DFT results

La2NiSiS6 [P4/mmm]; MACE-MPA-0 (machine-learned potential); volume 19.4 Å³/atom
potassium nitrate phase IV; LDA; volume 13.8 Å³/atom; vs experiment: volume = 15.96 Å³/atom (298 K, diffraction)
cubic NaMoS₃ [Pm-3m, #221], 1.5 GPa; MACE-MPA-0 (machine-learned potential); volume 20.7 Å³/atom
K4ZnAs2 [C2221]; r2SCAN; volume 33.5 Å³/atom; vs experiment: K4ZnAs2 (R-3m): volume = 36.67 Å³/atom (293 K, diffraction)
Ti2AgCu [P4mm], +1.5% biaxial strain in the (001) plane; r2SCAN; volume 15.7 Å³/atom
orthorhombic PtNiGe₂ [Pmn2₁, #31], under biaxial strain of -1% in the (001) plane; r2SCAN; volume 14.9 Å³/atom
In2PAs [F-43m], -0.8% biaxial strain in the (001) plane; GFN1-xTB (tight binding); volume 27.1 Å³/atom
tetragonal LaFeSi [P4/nmm, #129], [110] axis strained uniaxially by +1%; r2SCAN; volume 20.2 Å³/atom
monoclinic Ti₂NbVN₄ [C2/m, #12], under biaxial strain of +1.2% in the (001) plane; GFN1-xTB (tight binding); volume 8.3 Å³/atom
trigonal Cd₃S₂Se [P3m1, #156]; Stillinger-Weber (force field); volume 25.8 Å³/atom
orthorhombic ZrWMo [Imma, #74]; MACE-MPA-0 (machine-learned potential); volume 18.5 Å³/atom
orthorhombic Hf₃MoN₂ [Imm2, #44]; PBE; volume 14.8 Å³/atom